Calculated properties

Pb₃S₂Se in C2/c, point defect Sb_{Se}, sublattice concentration 1/6 / optB88-vdW (remark: doubtful: it includes the strain energy of another functional's geometry) / substitution energy: 1.97 eV
InGaTe3 in Cc, (010) surface, 6.4 Å film / DFT (PBEsol) / ionization potential: 5.14 eV
Co2CuAl3 in P4/mmm, Ni substituting for Cu, 1 in 4 / HSE12s / density of states within about 0.4 eV of the Fermi level: 0.195 states/eV per atom
RhGaSe₃, 2D sheet / DFT (PBEsol) / electron affinity: 4.73 eV
BaS₃ in P2₁2₁2, point defect Ca_{Ba} (10-fold site), sublattice concentration 1/8 / DFT (r2SCAN) / lattice constant a: 8.384 Å / lattice constant b: 9.982 Å / lattice constant c: 5.061 Å / mean distance from the doped site to its 10 nearest neighbours: 3.176 Å / change in volume per atom: -2.483 %
ZrGaSe in P4/nmm, (100) surface, 5.5 Å film / DFT (LDA) / density of states within about 0.2 eV of the Fermi level: 0.603 states/eV per atom
Fe₃Co₇ in P-6m2, point defect Zn_{Co} (site 1 of 4), doped with 14.3% zinc / WC / density of states within about 0.4 eV of the Fermi level: 1.267 states/eV per atom / spin polarisation near the Fermi level: -8.46 % / net spin moment of the cell: 14.02 μB / largest spin moment on one atom: 1.857 μB
Hf3Rh2NiGa3 in P-62m, (10-10) surface, 18.4 Å film / DFT (r2SCAN) / density of states within about 0.2 eV of the Fermi level: 0.519 states/eV per atom
Sc₅RuPd₄ in P4/mmm, neutral point defect Sc_{Ru}, cell size N_atoms = 40 / OFR2 / density of states within about 0.4 eV of the Fermi level: 0.661 states/eV per atom
NaAlPH in P63mc, neutral P vacancy, 72-atom cell / DFT (r2SCAN) (remark: doubtful) / net spin moment of the cell: 0.500 μB / largest spin moment on one atom: 0.014 μB
Al₂NP in Cm / hybrid DFT (HSE06) / volume: 14.6 Å³ per atom
wurtzite-stannite Ag₂ZnGeS₄, point defect Sb_{Zn}, sublattice concentration 1/4 / DFT (r2SCAN) / substitution energy: 2.87 eV
BaSrZnAl(11-20) in R3m, film 6.7 angstroms in thickness / DFT (r2SCAN) / density of states within about 0.2 eV of the Fermi level: 1.098 states/eV per atom
YWB4 in Pbam, (010) surface, 17.4 Å film / hybrid DFT (HSE06) (remark: doubtful) / work function: 4.35 eV
InVCGe in R3m, 2D sheet, layer count 2 / rev-vdW-DF2 / density of states within about 0.2 eV of the Fermi level: 0.413 states/eV per atom
Ti₂MoAu(110) in P4/mmm, film 11.3 angstroms in thickness / r2SCAN+SOC / theoretical band gap: 0.00 eV
thortveitite-type In₂Si₂O₇, point defect Mo_{In}, sublattice concentration 1/6 / hybrid DFT (HSE06) / theoretical widest gap near the Fermi level: 2.442 eV / theoretical gap between filled and empty levels: 2.272 eV / net spin moment of the cell: 3 μB
WSeTe in Pmmn, 2D sheet, layer count 2 / hybrid DFT (HSE06) / theoretical smallest direct gap: 1.504 eV
BaCaZnP₂(100) in Cmc2₁, film 6.3 angstroms in thickness / optB88-vdW / ionization potential: 3.76 eV
C in Fd-3m / r2SCAN-L / volume: 5.7 Å³ per atom [lab value: volume = 5.67 Å³/atom (323 K, diffraction)]
rock-salt ThC in Fm-3m / PET-OMat-S (machine-learned potential) / energy of formation: -0.34 eV per atom [lab value: formation enthalpy = -29.6 kcal/mol (single crystal, 298 K)]
GaB2P3 in P3m1 / DFT (r2SCAN) / lattice constant a: 3.412 Å / lattice constant c: 17.05 Å
Ba₃NF₃(010) in P2₁/m, film 10.0 angstroms in thickness / DFT (r2SCAN) / theoretical smallest direct gap: 1.241 eV
KAu₂PSe₄ in I222, point defect Sb_{P}, sublattice concentration 1/4 / SevenNet-0 (machine-learned potential) / substitution energy: -0.19 eV